First-principles data

Formula	Space group	System	Theory	Remark	Result	experiment
Ag12Zn3Sn	P4/mmm	Ar_i (q = 0) center, 32-atom cell	SG4	-	density of states N(E) averaged over approximately EF ± 0.4 eV 0.282 states/eV per atom	-
wolframite-type scandium orthotantalate	-	Nb_Sc center, 1 in 4	DFT-r2SCAN	-	substitution energy 4.41 eV	-
Fe2Pt2Ni5	C2/m	-	DFT-r2SCAN	-	formation energy -0.09 eV atom⁻¹	-
RaRhF6	R-3m	(11-20)-oriented surface, 11.4 Å film	DFT-r2SCAN	doubtful: the gap is so narrow that the bands may be crossed or inverted	calculated band-gap energy 0.14 eV	-
Sc2HfZr5N8	I4/mmm	-	N12	-	density of states N(E) averaged over approximately EF ± 0.4 eV 0.299 states/eV per atom; mixing energy relative to ScZr3N4 and ScHf3N4 in the Pm-3m structure -1.891 meV atom⁻¹	-
Mg2ZrO4	C2/m	(010)-oriented surface, 5.0 Å film	HISS+SOC	-	conduction band minimum below the vacuum level 2.39 eV	-
FrTl2Cl3	I4/mmm	Tl_Fr (q = 0) center, 30-atom cell, from the pure elements	PET-MAD-S 1.6 (machine-learned potential)	-	defect formation energy 1.69 eV	-
Sc5SiSe5	C2/m	-	vdW-DF2	-	calculated band-gap energy 0.00 eV	-
TaVWSi6	Fmm2	(010)-oriented surface, 7.9 Å film	DFT-r2SCAN	-	⟨dNN⟩ 2.484 Å; slab thickness d between the centres of the outermost atoms 6.320 Å; closest atom–atom distance 2.444 Å	-
YPd2Ge2	I4/mmm	(100)-oriented surface, 4.2 Å film	MACE-MPA-0 (machine-learned potential)	-	γ_surf 1.12 J m⁻²	-
SrCuAs	P63/mmc	(11-20) surface, 6.3 Å film	DFT-r2SCAN	-	γ_surf 1.01 J m⁻²	-
MoSi5C6	P3m1	neutral Si vacancy (site 4 of 5), 48-atom cell	DFT-r2SCAN	-	average displacement of first-nearest-neighbor atoms away from the defect site 0.221 Å; maximum atomic displacement in the host lattice 0.257 Å	-
TiNb8	I4/mmm	Mo_Nb center (next to 6 Nb and 2 Ti), 1 in 24	DFT-r2SCAN	-	cell parameter a 9.871 Å; lattice parameter c 3.290 Å; average distance from the dopant site to its 8 nearest neighbors 2.785 Å; ΔV/V (per-atom volumes) -0.559 %	-
Ag2PbSnCl6	R3	-	DFT-r2SCAN	doubtful: it includes the strain energy of another functional's geometry	formation energy -0.97 eV atom⁻¹	-
Nb5Au	Cmmm	-	DFT-HSE06	-	atomic volume 17.6 Å^3/atom	-
Ba3Fe2InO9	P-3m1	Ga_Fe center, 1 in 4	DFT-HSE06	-	density of states N(E) averaged over approximately EF ± 0.4 eV 0.282 states/eV per atom; spin polarisation near the Fermi level -1.78 %; net spin magnetisation per cell 9.063 μB; maximum local spin moment 3.104 μB	-
C11b Cr2Al	-	Cu_Cr center, 1 in 18	r²SCAN+rVV10	-	density of states N(E) averaged over approximately EF ± 0.4 eV 0.663 states/eV per atom	-
Mn4VFeGe2N2	I422	-	PET-OMat-S (machine-learned potential)	-	formation energy -0.35 eV atom⁻¹	-
thallium manganese trichloride	Pnma	-	DFT-r2SCAN	-	net magnetization 1.00 μB per atom	-
HfRh6Al5	Cmmm	-	DFT-r2SCAN	-	atomic volume 13.9 Å^3/atom	-
rhombohedral divanadium trioxide	-	-	DFT (LDA)	-	net magnetization 0.45 μB per atom	-
SrMgAg	P4/nmm	(100)-oriented surface, 11.3 Å film	DFT-r2SCAN	-	γ_surf 0.65 J m⁻²	-
Fe3Co6Ni4Pd2	Cm	-	DFT-PBEsol	-	formation energy 0.06 eV atom⁻¹	-
Ruddlesden–Popper Sr4Ti3O10	-	-	r²SCAN+rVV10	-	calculated largest eigenvalue gap in the neighborhood of the Fermi level 2.270 eV; calculated E_LUMO − E_HOMO 2.270 eV	Sr4Ti3O10 (I4/mmm): band gap 3.39 eV (film, 49.3 nm, in the basal plane, ellipsometry and reflectivity)